DFT results

With r2SCAN+rVV10, we obtain for PtCuSn2 (space group No. 164) (+2% equibiaxial strain in (0001)) a density of states within about 0.2 eV of the Fermi level of 0.345 states/eV per atom and a mean Fermi velocity of 9.745 10⁵ m/s.
Calculations on Ta4MoC5 (space group No. 166) (+1.5% equibiaxial strain in (10-10)) with BLYP yield a density of states within about 0.2 eV of the Fermi level of 0.377 states/eV per atom.
Calculations on In4As3N (space group No. 215) with GGA-PBE (remark: doubtful) yield a density of states within about 0.2 eV of the Fermi level of 0.094 states/eV per atom.
With GGA-PBEsol, we obtain for Mn6FePd (space group No. 200) (remark: not the ground state; doubtful: the average over energy may be far from the value at the Fermi level itself, and can even change the other way) a density of states within about 0.2 eV of the Fermi level of 1.567 states/eV per atom.
With DFT-LDA, we obtain for Ga4NSb3 (space group No. 38) a density of states within about 0.2 eV of the Fermi level of 0.313 states/eV per atom.
Calculations on PtPd3Si4 (space group No. 99) with GGA-PBEsol yield a density of states within about 0.2 eV of the Fermi level of 0.240 states/eV per atom.
Calculations on SnGe5 (space group No. 44) (biaxially strained by +2.4% in the (100) plane, cell otherwise fixed) with GGA-PBEsol yield a density of states within about 0.2 eV of the Fermi level of 0.058 states/eV per atom, an energy relative to the unstrained cell of 12.46 meV/atom and a mean in-plane stress, positive in tension of 3.259 GPa.
With GGA-PBEsol, we obtain for L12 Pt3Sn (space group Pm-3m) a density of states within about 0.2 eV of the Fermi level of 0.316 states/eV per atom and a mean Fermi velocity of 3.072 10⁵ m/s.
With r²SCAN, we obtain for Re3C (space group Cmcm) (on the lattice of Re3B) a density of states within about 0.2 eV of the Fermi level of 0.407 states/eV per atom.
With GGA-PBEsol, we obtain for W2IrAg (space group No. 25) (at 12 GPa) a density of states within about 0.2 eV of the Fermi level of 0.642 states/eV per atom and a mean Fermi velocity of 3.986 10⁵ m/s.
Calculations on GeSi4C5 (space group R3m) with DFT-LDA yield a density of states within about 0.2 eV of the Fermi level of 0.175 states/eV per atom.
Calculations on HfVTe4 (space group P2/m) with GGA-PBE yield a density of states within about 0.2 eV of the Fermi level of 0.534 states/eV per atom, a spin polarisation near the Fermi level of 63.31 % and a largest spin moment on one atom of 1.519 μB.
With GGA-PBE, we obtain for NiFe (space group No. 123) ([001]–[110] shear strain: +2.25%) a density of states within about 0.2 eV of the Fermi level of 1.154 states/eV per atom, a spin polarisation near the Fermi level of -57.66 %, a largest spin moment on one atom of 2.517 μB, an energy relative to the unstrained cell of 1.371 meV/atom and a shear stress of 1.789 GPa. In the lab, unstrained NiFe (alloy, Fm-3m) shows an ordered moment of 2.6 μB (for Fe, neutron diffuse scattering).
Calculations on Cu3Mg2CdSb4 (space group No. 111) (at 8 GPa) with r2SCAN+rVV10 yield a density of states within about 0.2 eV of the Fermi level of 0.313 states/eV per atom.
Calculations on CaHfAs2 (space group R-3m) with rev-vdW-DF2 yield a density of states within about 0.2 eV of the Fermi level of 0.140 states/eV per atom, a shear modulus (Hill average) of 50.74 GPa, a Young's modulus (Hill average) of 124.2 GPa, an elastic constant C11 of 141.5 GPa, an elastic constant C12 of 35.70 GPa and an elastic constant C13 of 48.64 GPa.
With GGA-PBE, we obtain for Sc2RuBiO6 (space group No. 146) (biaxially strained by +1.5% in the (0001) plane, cell otherwise fixed) a density of states within about 0.2 eV of the Fermi level of 0.513 states/eV per atom, a spin polarisation near the Fermi level of -99.24 %, a largest spin moment on one atom of 0.608 μB, an energy relative to the unstrained cell of 6.252 meV/atom and a mean in-plane stress, positive in tension of 5.276 GPa.
With GGA-PBE, we obtain for gamma-TiAl (space group P4/mmm) (-1.2% biaxial strain in the (100) plane) a density of states within about 0.2 eV of the Fermi level of 0.894 states/eV per atom, a mean Fermi velocity of 3.729 10⁵ m/s, an energy relative to the unstrained cell of 3.594 meV/atom and a mean in-plane stress, positive in tension of -2.566 GPa.
With r²SCAN, we obtain for W2Mo (space group No. 67) (+2.4% equibiaxial strain in (001)) a density of states within about 0.2 eV of the Fermi level of 0.450 states/eV per atom, an energy relative to the unstrained cell of 28.46 meV/atom and a mean in-plane stress, positive in tension of 11.63 GPa.
With LDA (VWN), we obtain for Fe7Mo (space group Im-3m) (on the lattice of Fe7Co) a density of states within about 0.2 eV of the Fermi level of 0.782 states/eV per atom, a spin polarisation near the Fermi level of 6.78 % and a largest spin moment on one atom of 2.247 μB.
With rSCAN, we obtain for NbSnS2 (space group P63/mmc) (at 6 GPa) a density of states within about 0.2 eV of the Fermi level of 0.288 states/eV per atom.
With r²SCAN, we obtain for SiC3 (space group No. 25) (at 2 GPa) a density of states within about 0.2 eV of the Fermi level of 0.046 states/eV per atom.
With GGA-PBEsol, we obtain for Pd4Se (space group No. 114) (+0.5% uniaxial strain parallel to [001]) a density of states within about 0.2 eV of the Fermi level of 0.459 states/eV per atom, an energy relative to the unstrained cell of 0.070 meV/atom and a uniaxial stress, positive in tension of 0.405 GPa.
Calculations on CrMnSe2 (space group Imm2) with DFT-LDA yield a density of states within about 0.2 eV of the Fermi level of 0.677 states/eV per atom, a spin polarisation near the Fermi level of 6.17 % and a largest spin moment on one atom of 3.693 μB.
With r²SCAN, we obtain for SrBaRu2O6 (space group No. 225) a density of states within about 0.2 eV of the Fermi level of 0.260 states/eV per atom and a spin polarisation near the Fermi level of -54.98 %.